* CaSc5Mn3 (P-1): r2SCAN volume 23 Å³ per atom
* NaSb$_{5}$O$_{12}$ (R3m, #160), spin-paired calculation: r2SCAN volume 15 Å³ per atom
* L11 AgPt (R$\bar{3}$m, #166): r2SCAN volume 16 Å³ per atom
* OsTh$_{2}$Te (R$\bar{3}$m, #166): r²SCAN+rVV10 volume 29 Å³ per atom
* Co$_{3}$Nb$_{5}$ (P4/mmm, #123): r2SCAN volume 15 Å³ per atom
* Sn$_{3}$Ta$_{2}$Hf (F222, #22): r2SCAN volume 21 Å³ per atom
* MoZr$_{3}$N$_{5}$ (P2$_{1}$/m, #11): r²SCAN+rVV10 volume 13 Å³ per atom
* Pd$_{5}$Ni (P4/mmm, #123): r2SCAN volume 14 Å³ per atom
* NbOF (P$\bar{1}$, #2): r2SCAN volume 14 Å³ per atom
* TiY$_{2}$S$_{5}$ (P1, #1), spin-paired calculation: r²SCAN+rVV10 volume 20 Å³ per atom
* Fe2CoPd (Fm-3m): r2SCAN volume 13 Å³ per atom
* Cu$_{2}$PSe$_{4}$F (C2, #5): r²SCAN+rVV10 volume 24 Å³ per atom
* Ca2TiReO6 (P21/c): r2SCAN volume 11 Å³ per atom
* WO$_{2}$ (tungsten(IV) oxide) (P6$_{3}$/mmc, #194): r²SCAN+rVV10 volume 11 Å³ per atom [experiment: WO2 (P21/c): volume = 11.09 Å³/atom (diffraction)]
* Al1 Ge1 O6 Ta1 (P2/c, #13): r²SCAN+U volume 10 Å³ per atom
* Li$_{2}$P$_{4}$S$_{11}$ (C2, #5): r2SCAN volume 23 Å³ per atom
* BF3 (P212121): r²SCAN+rVV10 volume 12 Å³ per atom [experiment: BF3 (P-1): volume = 14.54 Å³/atom (diffraction)]
* Au$_{4}$Cu$_{3}$Ag$_{9}$Te$_{6}$S$_{2}$ (R3, #146), spin-paired calculation: r²SCAN+rVV10 volume 21 Å³ per atom
* GeO$_{2}$ (germanium oxide) (P2$_{1}$/c, #14): HSE06 volume 9 Å³ per atom [experiment: GeO2 (P42/mnm): volume = 9.22 Å³/atom (diffraction)]
* Ga$_{2}$Ge$_{3}$Bi$_{5}$ (R$\bar{3}$m, #166): r²SCAN+rVV10 volume 31 Å³ per atom
* Hf4CoC2 (Cmcm): r2SCAN volume 15 Å³ per atom
* RhFeO$_{3}$ (R3c, #161): r²SCAN+U volume 10 Å³ per atom
* Y3MnFe2C6 (Amm2): r2SCAN volume 12 Å³ per atom
* TiSrBaF$_{6}$ (P2$_{1}$, #4): r²SCAN+U volume 16 Å³ per atom